{"compound": "Li2BaSrBi2 intermetallic", "space_group": "P-6m2, No. 187", "method": "r²SCAN+rVV10", "electron DOS mass [m₀]": 1.23, "minimum directional electron effective mass [m₀]": 0.31, "effective electron mass m_n* in the direction of largest mass [m₀]": 1.26, "energy separation to the next conduction band at the CBM [eV]": 0.29, "valence-band DOS effective mass [m₀]": 0.35, "lowest hole effective mass in any crystal direction [m₀]": 0.12}
{"compound": "fergusonite LaNbO4", "space_group": "C2/c", "observed": "highest zone-centre phonon = 803 cm⁻¹ (at room temperature, by Raman spectroscopy, on a polycrystal)", "method": "r²SCAN", "frequency of the highest optical mode at q = 0 neglecting LO–TO splitting [1/cm]": 803, "position of the strongest Raman peak between 700 and 1400 cm⁻¹ [1/cm]": 803, "scattering efficiency S of the strongest band at Raman shifts from 700 to 1400 cm⁻¹ [10⁻⁹ per cm and steradian]": 319.1, "total Raman scattering efficiency in the 700–1400 cm⁻¹ range (excluding LO modes) [10⁻⁹ per cm and steradian]": 319.1, "integrated intensity of the strongest Raman peak between 700 and 1400 cm⁻¹ relative to the whole spectrum [%]": 23}
{"compound": "SeIBr", "space_group": "Cm, No. 8", "system": "gap: HSE06, wavelength: 589, thickness: 500", "method": "an independent-particle absorption spectrum (r²SCAN, shifted to HSE06's gap)", "calculated optical absorption edge minus bandgap [eV]": 0.52, "difference in optical absorption threshold between polarizations [eV]": 0.43, "optical absorption coefficient α at 589 nm [per μm]": 2.40, "maximum theoretical power conversion efficiency (PCE) of a solar absorber layer 500 nm thick [%]": 20.1, "refractive index at 589 nm": 3.36, "birefringence at 589 nm": 2.188}
{"compound": "WP2H", "space_group": "R-3m, No. 166", "method": "r²SCAN+rVV10", "static ε_r": 17.9}
{"compound": "sodium aluminum phosphide (Na3AlP2)", "space_group": "Ibam, No. 72", "observed": "density = 1.94 g/cm³ (orthorhombic, calculated from X-ray cell)", "method": "r²SCAN", "density [g/cm3]": 1.96, "decomposition energy ΔE_d (compound minus competing phases) [meV/atom]": -67, "atomization energy per atom [eV atom⁻¹]": 2.92}
{"compound": "thallium cadmium fluoride (TlCdF3)", "space_group": "Pm-3m, No. 221", "method": "the Bethe-Salpeter equation (on r²SCAN's bands)", "E_b^BSE (lowest singlet exciton) [eV]": 0.796, "splitting between the lowest singlet and the lowest bright exciton [meV]": 0.000, "total oscillator strength f_tot of the first bright exciton [per nm³]": 11.10, "exciton singlet–triplet splitting [meV]": 560.3}
{"compound": "NaGeIO6", "space_group": "P312, No. 149", "method": "DD-r²SCANH with spin-orbit coupling", "offset of the lowest direct gap above the band gap computed with DD-r²SCANH [eV]": 0.21}
{"compound": "Zn2GaPS2", "space_group": "Imm2", "method": "r²SCAN+rVV10", "formation enthalpy [eV atom⁻¹]": -0.78}